First-principles data

With r²SCAN, we obtain for L12 MnPt3 [Pm-3m] a DOS within ~0.4 eV of EF of 0.684 states/eV per atom, an electron spin polarization in an energy window around EF of 16.21 % and a largest atomic spin magnetic moment of 4.044 μB. Experimentally, it has an ordered moment of 3.6 μB (for Mn, 77 K, neutron diffraction with magnetization).
Calculations on the (010) surface plane of Mg2HgS3 [Fdd2] (12.1 Å thick layer) with HSE yield a conduction band minimum below the vacuum level of 3.83 eV.
Calculations on the (100) surface plane of Rh4Ni [I4/m] (8.8 Å thick layer) with r²SCAN yield a work function φ of 4.68 eV.
With GGA-PBEsol, we obtain for Ge-site Al (Al_Ge) (site 2 of 2) in ordered V3Sn0.25Ge0.75 [Pmmm] (1-in-6 replacement) a DOS within ~0.4 eV of EF of 1.248 states/eV per atom.
Calculations on InAlPSb [Cc] with HSE yield a calculated minimum direct band gap of 1.707 eV and an orientationally averaged effective hole mass (harmonic average) of 0.196 mₑ.
Calculations on Cu2ZnSnO4 [C2/m] with HSE yield a calculated width of the largest electronic gap close to EF of 1.819 eV and a calculated energy of the lowest unoccupied state relative to the highest occupied state of 1.819 eV.
With GGA-PBEsol, we obtain for U3RuRh2Sn3 [P-6] a ΔHf of -0.32 eV/atom.
Calculations on the (111) surface of YbTl3 [Pm-3m] (8.2 Å film) with r²SCAN yield an avg. NN distance rNN of 3.322 Å, a height difference between the highest and lowest nuclei in the film of 5.720 Å and a shortest interatomic distance of 3.301 Å.